Simulation summary

DFT (PBEsol) gives Lu$_{2}$O$_{2}$S [P$\bar{3}$m1] a low-frequency dielectric constant of 13.9.
DFT (PBEsol) gives Sr$_{2}$Fe$_{2}$OSe$_{2}$F$_{2}$ [I4/mmm] (at 8 GPa) (remark: doubtful: two programs disagree under PBEsol) an electronic density of states near the Fermi level (within about 0.2 eV) of 0.496 states/eV per atom and a spin polarization around the Fermi energy of -9.56 %.
SevenNet-0 (machine-learned potential) gives In5AlAs6 [R3] a formation energy per atom of -0.27 eV atom⁻¹.
r2SCAN meta-GGA predicts that Be2Mg2Se3Te [R3m] (remark: without LO-TO splitting) has a maximum zone-center phonon frequency (no LO-TO splitting) of 550 cm⁻¹.
r2SCAN meta-GGA gives Hg5SSe4 [R3m] a frequency of the lowest Γ-point optical mode (negative values denote imaginary frequencies) of 15.94 cm⁻¹.
HSE06 hybrid DFT gives cubic BaFeO$_{3}$ [Pm$\bar{3}$m] (+2.4% biaxial strain in the (111) plane) a net magnetic moment μ of 0.80 Bohr magnetons per atom. Experimentally, unstrained BaFeO3 (cubic perovskite, Pm-3m) has a saturation moment per atom of 0.7 μB (powder, in a saturating field, magnetisation).
PET-OMat-S (machine-learned potential) predicts that CuIn$_{5}$ [P4/mmm] has a formation energy per atom of 0.04 eV atom⁻¹.
DFT-LDA gives Li$_{2}$PtGa [F$\bar{4}$3m] an electronic density of states near the Fermi level (within about 0.2 eV) of 0.339 states/eV per atom and an avg. Fermi velocity v$_{F}$ of 8.635 10⁵ m/s.
DFT (PBEsol) gives Ca$_{2}$Zn$_{2}$OSe$_{2}$F$_{2}$ [I4/mmm] a m$_{e}$* of 0.35 mₑ.
r2SCAN meta-GGA gives Li3Tl2Br5 [C2/m] (-0.5% biaxial strain in the (001) plane) (remark: without LO-TO splitting) a maximum zone-center phonon frequency (no LO-TO splitting) of 348 cm⁻¹.
HSE06 hybrid DFT predicts that TiPdAl [P6$_{3}$/mmc] (remark: doubtful: it includes the strain energy of another functional's geometry) has a formation energy per atom of -0.77 eV atom⁻¹.
AM05 gives CaPtSiGe$_{2}$ [I4mm] an electronic density of states near the Fermi level (within about 0.2 eV) of 0.324 states/eV per atom.